formula	space group	system	functional	result	experiment
trigonal Lu2YSc3O9	P3m1	-	r2SCAN meta-GGA	average electron effective mass 1.38 m₀	-
orthorhombic Cd4Se2STe	Pmm2	ε_[100] = -1.5%, uniaxial	r2SCAN meta-GGA	average electron effective mass 0.10 m₀	-
rhombohedral InGaPAs	R3m	-	r2SCAN meta-GGA	formation enthalpy -0.41 eV per atom	-
rock-salt SrSe	Fm-3m	-	PW91	directionally averaged hole effective mass (harmonic mean) 0.437 m₀	-
willemite-II silicon nitride	-	-	MACE-MPA-0 (machine-learned potential)	V/N 9.8 Å3/atom	Si3N4 (P63/m): volume 10.40 Å³/atom (295 K, diffraction)
cubic Cd3PbS4	Pm-3m	-	DFT (PBE)	mean density of states in a window of roughly ±0.2 eV centred on EF 0.136 states/eV per atom	-
PtPd2Ni3Si3	Amm2	+0.8% biaxial strain in the (010) plane	DFT (PBE)	longest center-to-vertex distance in the Si coordination polyhedron 2.622 angstrom; lattice strain Δd/d0 of the (010) planes -0.972 %	-
Al3PAs2	P3m1	+1% biaxial strain in the (0001) plane	mBJ	calculated minimum direct band gap 2.837 eV	-